DFT results

compound  space group  measured  method  cell volume per atom [A^3/atom]
CoPO4 (cobalt(III) phosphate)  C2/m  -  HSE06+D3(BJ)  9.2
Cu1 Pd1  R-3m  Cu1 Pd1 (Pm-3m): volume = 13.34 Å³/atom (diffraction)  EAM (force field)  13.5
K1 La1 Rb1 Te4 Y1  P2/m  -  SOGGA  36.7
As4 Au2 Ba3 Cu2  P-3m1  -  DFT (r2SCAN)  25.5
Ta2 Ti1 W3  P4/mmm  -  r2SCAN+SOC  16.5
Ti5 W4  P-3m1  -  DFT (r2SCAN)  16.2
ordered Ta0.5Nb0.5Pt  C2/m  -  vdW-DF2  17.7
Cu1 Hf1 Zr1  I4mm  -  WC  18.4